DFT results

Compound & Space group & Case & Functional & Volume [Å³ per atom] & lab value \\
\hline
Pb$_3$CdSe$_2$Te$_2$ & R-3m & -1.5% biaxial strain in the (11-20) plane & GFN1-xTB (tight binding) & 27.4 & - \\
WTeO6 & P2/m & - & r2SCAN & 14.6 & - \\
AlN & F-43m & at 12 GPa & SevenNet-0 (machine-learned potential) & 10.1 & AlN (P63mc) at ambient pressure: volume = 10.43 Å³/atom (diffraction) \\
Pt$_2$Au$_3$ & I4/mmm & - & MACE-MPA-0 (machine-learned potential) & 17.0 & - \\
GaAlBAs$_3$ & Cm & - & MS0 & 19.6 & - \\
Ti$_3$Pd$_5$ & P4/mmm & - & MEAM (force field) & 15.2 & - \\
In$_3$SiCP$_2$N & Pm & - & MACE-MPA-0 (machine-learned potential) & 18.2 & - \\
PtRh3Al & Imm2 & - & HSE06 & 13.9 & - \\